Task: estimate the SOGGA11 result for Ti3W2 (space group R-3m).
Answer: V/N 17.0 Å3/atom

Task: estimate the MACE-MPA-0+D3(BJ) (machine-learned potential) result for Mg₂SnSiN₄ (space group #82) (-4.5% biaxial strain in the (001) plane).
Answer: V/N 11.8 Å3/atom

Task: estimate the DFT (PBEsol) result for CuCoSn₄ (space group #97).
Answer: V/N 18.8 Å3/atom

Experiment gives unstrained Mo (Im-3m) a volume of 15.59 Å³/atom (diffraction).
Task: estimate the DFT (PBEsol) result for bcc molybdenum (-2.4% uniaxial strain along [001]).
Answer: V/N 15.1 Å3/atom

Q: What does DFT (r2SCAN) give for PtPd₃Ni₄ (space group #139)?
A: The V/N is 13.0 Å3/atom.

Task: estimate the r2SCAN+D3(BJ) result for SiCl₂F₃I (space group #64) (at 0.5 GPa).
Answer: V/N 21.7 Å3/atom

Task: estimate the rev-vdW-DF2 result for ordered NbTe₁.₇₅Se₀.₂₅ (space group #8).
Answer: V/N 26.3 Å3/atom

Task: estimate the hybrid DFT (HSE06) result for CoNiAgCu (space group Pmm2).
Answer: V/N 13.7 Å3/atom

Q: What does DFT (LDA) give for PbGeBr₄ (space group #5) (remark: doubtful)?
A: The V/N is 29.8 Å3/atom.

Task: estimate the DFT (PBEsol) result for ordered Hg₀.₂Zn₀.₈Te (space group #160) (-1% uniaxial strain along [0001]).
Answer: V/N 29.1 Å3/atom

Task: estimate the SevenNet-0 (machine-learned potential) result for FeCo₅Ga₂ (space group #139) (+2% uniaxial strain along [100]).
Answer: V/N 11.8 Å3/atom

Task: estimate the DFT (PBEsol) result for Ca₅Li₂ (space group #15).
Answer: V/N 35.3 Å3/atom

Measurements on Ag3PS4 (Pmn21) find a volume of 21.32 Å³/atom (diffraction).
Q: What does PBEsol+D3 give for silver orthothiophosphate (space group #121)?
A: The V/N is 20.5 Å3/atom.

Task: estimate the SCAN result for LaLuAl2O6 (space group R32).
Answer: V/N 10.4 Å3/atom

Q: What does SevenNet-l3i5 (machine-learned potential) give for NiPd₅Si₃ (space group #119) (-1% uniaxial strain along [100])?
A: The V/N is 15.3 Å3/atom.

Task: estimate the DFT (PBEsol) result for ScAuTe₂ (space group #166).
Answer: V/N 25.3 Å3/atom